Simulation summary

Crystal  Symmetry  System  Theory  Remark  Result  observed
As4BeGe2Zn  I-4, #82  -  PET-MAD-S 1.6+D3(BJ) (machine-learned potential)  -  volume per atom 21 Å^3/atom  -
BeCd3Te3S  Cm  -  MS1  -  effective mass of electrons 0.13 m_0  -
L12 AlTi3  Pm-3m, #221  -  PET-OMAD-S (machine-learned potential)  -  compression modulus 104 GPa  AlTi3 (P63/mmc): bulk modulus 113 GPa
Br5CsMgRb2  Immm, #71  +0.75% biaxial strain parallel to (100)  r²SCAN  -  lattice constant a 5.260 angstrom; cell length b 8.001 angstrom; c 16.14 angstrom; volumetric mass density 3.557 g/cm^3; average nearest-neighbor distance ⟨dNN⟩ 2.979 angstrom; shortest Cs–neighbor distance in the first coordination shell 3.887 angstrom  -
Cd5S3Te2  I-4m2, #119  -  r²SCAN  without LO-TO splitting  highest optical phonon frequency at Γ 264 cm-1  -
Sc3ZnGa2  P4/mmm  -  rVV10  -  calculated VBM–CBM gap 0.0 eV  -
BiOS2Sb  P4/nmm, #129  biaxially strained by +3% in the (001) plane, cell otherwise fixed  TASK  -  calculated VBM–CBM gap 0.8 eV  -
AuCuSn  I4mm, #107  -  PBEsol  -  volumetric mass density 12.06 g/cm^3; average nearest-neighbor distance ⟨dNN⟩ 2.667 angstrom; lattice constant a 3.593 angstrom; c 8.088 angstrom; average of the 10 shortest interatomic distances from the Cu site 2.841 angstrom  -
As4Ba3Zn2  C2/m, #12  -  r²SCAN  -  wavenumber of the lowest-lying optical phonon at the Brillouin zone centre (negative if imaginary) 58.76 cm-1  -
AgAuBaMg  R3m, #160  -  r²SCAN  -  lattice constant a 4.770 angstrom; c 16.88 angstrom; volumetric mass density 6.987 g/cm^3; average nearest-neighbor distance ⟨dNN⟩ 2.940 angstrom  -
RbTe  Pbam, #55  -  r²SCAN  -  calculated VBM–CBM gap 1.2 eV  -
CoO4Rh  P2/m, #10  -  r²SCAN+D3(BJ)  doubtful: the cell and its end members may not have kept one structure  CoO2–RhO2 mixing energy (R-3m endmembers as reference) 19.35 meV atom⁻¹  -